Simulation summary

crystal; space group; system; experiment; method; remark; highest Γ-point phonon frequency [cm^-1]
Ga2Al2Sb3As; Fmm2; -; -; PBEsol; without LO-TO splitting; 338
rock-salt CsCl; Fm-3m; at 6 GPa; CsCl (Pm-3m): highest zone-centre phonon 101 cm⁻¹ (film, far-infrared transmission); PBEsol; without LO-TO splitting; 161
Ru2WTi; P4/mmm; -; -; MACE-MPA-0 (machine-learned potential); without LO-TO splitting; 271
YB6; Pm-3m; -; -; CHGNet 0.3.0 (machine-learned potential); without LO-TO splitting; 1429
PtCo3Si8; Cmmm; -; -; SevenNet-l3i5 (machine-learned potential); without LO-TO splitting; 373
CSi3O8; P3; -; -; SevenNet-l3i5 (machine-learned potential); without LO-TO splitting; 1251
ordered PtIn1.5Ga0.5; P-4m2; -; -; MACE-MPA-0 (machine-learned potential); without LO-TO splitting; 165
ordered Hg0.25Cd0.75S0.5Se0.5; P3m1; +2% biaxial strain in the (0001) plane; -; SevenNet-l3i5+D3(BJ) (machine-learned potential); without LO-TO splitting; 266
PtHfS4; P2/m; -; -; PBE+D3(BJ); without LO-TO splitting; 347
ordered Ge0.875Si0.125; Pmm2; +1.5% biaxial strain in the (100) plane; -; PET-MAD-S 1.6 (machine-learned potential); without LO-TO splitting; 374
TiCuKN2; P-4m2; +0.5% biaxial strain in the (001) plane; -; PBEsol; without LO-TO splitting; 536
TiO2; P3121; -; TiO2 (rutile, P42/mnm): highest zone-centre phonon 826 cm⁻¹ (Raman); rigid-ion Morse (force field); without LO-TO splitting; 952
InGaSb2; P3m1; at 0.5 GPa; -; PBE; without LO-TO splitting; 198
ordered Hg0.5Zn0.5S0.5Se0.5; P3m1; -; -; CHGNet 0.3.0+D3(BJ) (machine-learned potential); without LO-TO splitting; 269
InS; -; free-standing 2D crystal; -; PBE; without LO-TO splitting; 280
Sn2CaPbO6; P4/mmm; -; -; MACE-MPA-0 (machine-learned potential); without LO-TO splitting; 752